According to hybrid DFT (HSE06), C₁₇H₁₂O₃S (P2₁, monoclinic) has a theoretical least direct gap of 1.93 eV and a theoretical band gap with spin-orbit coupling of 1.80 eV.
According to hybrid DFT (HSE06), RbSrCoH₆ (F4̄3m, cubic) has a theoretical least direct gap of 4.33 eV and a theoretical band gap with spin-orbit coupling of 4.27 eV.
According to hybrid DFT (HSE06), Ca₃In₂P₄ (C2/c, monoclinic) has a theoretical least direct gap of 1.99 eV and a theoretical band gap with spin-orbit coupling of 1.91 eV.
According to hybrid DFT (HSE06), RbLiCuBr₄ (P1̄, triclinic) has a theoretical least direct gap of 2.11 eV.
According to hybrid DFT (HSE06), RbCoFe₂Br₈ (P1, triclinic) has a theoretical least direct gap of 1.49 eV.
According to hybrid DFT (HSE06), C₁₈H₁₂Cl₄ (P2₁/c, monoclinic) has a theoretical least direct gap of 2.29 eV and a theoretical band gap with spin-orbit coupling of 2.29 eV.
According to hybrid DFT (HSE06), CeGdCu2O2Te2 (P4mm) has a theoretical least direct gap of 2.32 eV.
At the DFT (r2SCAN) level, Ta₂NbO₆ (P4₂/mnm, tetragonal) shows a theoretical least direct gap of 0.42 eV and a theoretical band gap with spin-orbit coupling of 0.34 eV.
At the hybrid DFT (HSE06) level, C₁₁H₂₄BrNO₂ (P1̄, triclinic) shows a theoretical least direct gap of 5.82 eV and a theoretical band gap with spin-orbit coupling of 5.71 eV.
At the hybrid DFT (HSE06) level, Ca₂ErPaSb₄ (P2/m, monoclinic) (remark: 4f levels left out) shows a theoretical least direct gap of 0.38 eV.
At the GW (G₀W₀@r2SCAN) level, CaC2-type barium dioxide shows a theoretical least direct gap of 4.71 eV, a quasiparticle weight at valence top of 0.77, a quasiparticle weight at conduction bottom of 0.86, a theoretical band gap with spin-orbit coupling of 4.71 eV and a theoretical least direct gap with spin-orbit coupling of 4.71 eV.
According to hybrid DFT (HSE06), Na₃AsOS₃ (Cmc2₁, orthorhombic) has a theoretical least direct gap of 3.40 eV and a theoretical band gap with spin-orbit coupling of 3.40 eV.
At the hybrid DFT (HSE06) level, C26H26Br2N4O2 (P-1) shows a theoretical least direct gap of 1.86 eV and a theoretical band gap with spin-orbit coupling of 1.86 eV.
According to hybrid DFT (HSE06), Y₂Be₂SiO₇ (P4̄2₁m, tetragonal) has a theoretical least direct gap of 7.02 eV and a theoretical band gap with spin-orbit coupling of 7.00 eV.
At the hybrid DFT (HSE06) level, Lu₅GaS₉ (P1̄, triclinic) shows a theoretical least direct gap of 2.81 eV and a theoretical band gap with spin-orbit coupling of 2.73 eV.
At the hybrid DFT (HSE06) level, ZrHI₃ (Ima2, orthorhombic) shows a theoretical least direct gap of 2.75 eV, a theoretical band gap with spin-orbit coupling of 2.59 eV and a theoretical least direct gap with spin-orbit coupling of 2.64 eV.
At the hybrid DFT (HSE06) level, Li₂Mg₃PaSe₆ (C2/m, monoclinic) shows a theoretical least direct gap of 2.68 eV.
At the hybrid DFT (HSE06) level, AgCu₃S₂ (Ibam, orthorhombic) shows a theoretical least direct gap of 2.05 eV and a theoretical band gap with spin-orbit coupling of 1.72 eV.
According to hybrid DFT (HSE06), FrLiSnF₆ (P312, trigonal) has a theoretical least direct gap of 7.47 eV, a theoretical band gap with spin-orbit coupling of 6.95 eV and a theoretical least direct gap with spin-orbit coupling of 7.00 eV.
In the lab, Sb4Se3S3 (alloy, Pnma) shows a band gap of 1.33 eV (nanostructure, optical absorption). According to GW (G₀W₀@r2SCAN), Sb₄Se₃S₃ (P2₁/m, monoclinic) has a theoretical least direct gap of 1.70 eV, a quasiparticle weight at valence top of 0.76, a quasiparticle weight at conduction bottom of 0.78, a theoretical band gap with spin-orbit coupling of 1.54 eV and a theoretical least direct gap with spin-orbit coupling of 1.66 eV.
According to hybrid DFT (HSE06), LaY₃Sc₄O₁₂ (Pm, monoclinic) has a theoretical least direct gap of 6.14 eV and a theoretical band gap with spin-orbit coupling of 6.14 eV.
At the hybrid DFT (HSE06) level, K₃SmTm₂S₆ (C2/m, monoclinic) (remark: 4f levels left out) shows a theoretical least direct gap of 3.65 eV.
According to hybrid DFT (HSE06), Ca2BiSbO6 (P21/m) has a theoretical least direct gap of 2.05 eV, a theoretical band gap with spin-orbit coupling of 1.60 eV and a theoretical least direct gap with spin-orbit coupling of 1.92 eV.
According to hybrid DFT (HSE06), PbYb₂Se₄ (Pnma, orthorhombic) has a theoretical least direct gap of 1.32 eV.